Within r2SCAN+rVV10, SbScTi₂ (space group Cmcm, orthorhombic) (remark: the magnetic order is undecided) is found to have a largest atomic moment of 0.60 μB, a magnetisation of 0.00 T, a size of the spin polarisation at Fermi level of 0.0 % and a lead of parallel spins over the best other order of -3 meV per magnetic atom.
Within r2SCAN, Hf₂S₄Se₂Ta (space group R3̄m, rhombohedral) is found to have a largest atomic moment of 0.45 μB, a magnetisation of 0.05 T, a size of the spin polarisation at Fermi level of 64 % and a lead of parallel spins over the best other order of 0.0 meV per magnetic atom.
LiEuPt2P2 (space group P-3m1) was studied in r2SCAN, where its largest atomic moment equals 6.69 μB, its magnetisation equals 0.00 T, its size of the spin polarisation at Fermi level equals 0.0 % and its lead of parallel spins over the best other order equals -16 meV per magnetic atom.
LuFeCoGe2 (space group I-4m2) was studied in r2SCAN, where its largest atomic moment equals 2.80 μB, its magnetisation equals 0.63 T, its size of the spin polarisation at Fermi level equals 28 % and its lead of parallel spins over the best other order equals 5.8 meV per magnetic atom.
Within r2SCAN, Ca₂HfSb₂Ti (space group P4̄m2, tetragonal) is found to have a largest atomic moment of 1.01 μB, a magnetisation of 0.00 T, a size of the spin polarisation at Fermi level of 0.0 % and a lead of parallel spins over the best other order of -66 meV per magnetic atom.
Within r2SCAN, GdMo₂O₉Sb (space group C2/c, monoclinic) (remark: the magnetic order is undecided) is found to have a largest atomic moment of 6.89 μB and a magnetisation of 0.39 T.
NpPo₂ (space group P4/nmm, tetragonal) was studied in r2SCAN, where its largest atomic moment equals 3.96 μB and its size of the spin polarisation at Fermi level equals 29 %.
GdLi₃Sb₂ (space group P3̄m1, trigonal) was studied in r2SCAN, where its largest atomic moment equals 7.07 μB, its magnetisation equals 0.00 T and its lead of parallel spins over the best other order equals -1 meV per magnetic atom.
Within r2SCAN+U, ferric arsenate (space group C222₁, orthorhombic) is found to have a largest atomic moment of 3.84 μB, a magnetisation of 0.00 T and a lead of parallel spins over the best other order of -16 meV per magnetic atom. Experiment gives FeAsO4 (P21/c) an ordered moment of 4.01 μB (for Fe, 4.2 K, time-of-flight neutron powder diffraction).
As₄KPaTh₂ (space group R3̄m, rhombohedral) was studied in r2SCAN (remark: the magnetic order is undecided), where its largest atomic moment equals 1.08 μB, its magnetisation equals 0.00 T, its size of the spin polarisation at Fermi level equals 0.0 % and its lead of parallel spins over the best other order equals -0.4 meV per magnetic atom.
AlLa₂Ni (space group Pm3̄m, cubic) was studied in r2SCAN, where its largest atomic moment equals 0.49 μB, its magnetisation equals 0.00 T, its size of the spin polarisation at Fermi level equals 0.0 % and its lead of parallel spins over the best other order equals -6 meV per magnetic atom.
CaNi₄Sr (space group R3̄m, rhombohedral) was studied in r2SCAN (remark: the magnetic order is undecided), where its largest atomic moment equals 0.25 μB, its magnetisation equals 0.08 T, its size of the spin polarisation at Fermi level equals 25 % and its lead of parallel spins over the best other order equals 2 meV per magnetic atom.